First-principles data

PbZrN2 (P3m1), at 6 GPa / r2SCAN+rVV10 / volume per atom: 17.8 Å^3/atom
SiGe (P-6m2) / PBEsol / volume per atom: 21.2 Å^3/atom
rock-salt titanium carbide, P = 4 GPa / GFN1-xTB (tight binding) / volume per atom: 9.7 Å^3/atom; vs measured: TiC (Fm-3m) at ambient pressure: volume 10.13 Å³/atom (diffraction)
Mg2ZnO3 (#164), ε_[0001] = -1.6%, uniaxial / PET-OMat-S+D3(BJ) (machine-learned potential) / volume per atom: 9.5 Å^3/atom
Fe3Co2 (#69), ε_biax = +0.75% in the (001) plane / PBEsol / volume per atom: 11.0 Å^3/atom
hafnium silicate (#65), ε_biax = -2.4% in the (100) plane / PET-MAD-S 1.6 (machine-learned potential) / volume per atom: 9.7 Å^3/atom; vs measured: unstrained HfSiO4 (I41/amd): volume 10.73 Å³/atom (diffraction)
WMoSSe3 (#156), ε_biax = +2% in the (0001) plane / CHGNet 0.3.0+D3(BJ) (machine-learned potential) / volume per atom: 19.6 Å^3/atom
Pb4C3Ge (#115), P = 4 GPa / LDA / volume per atom: 18.9 Å^3/atom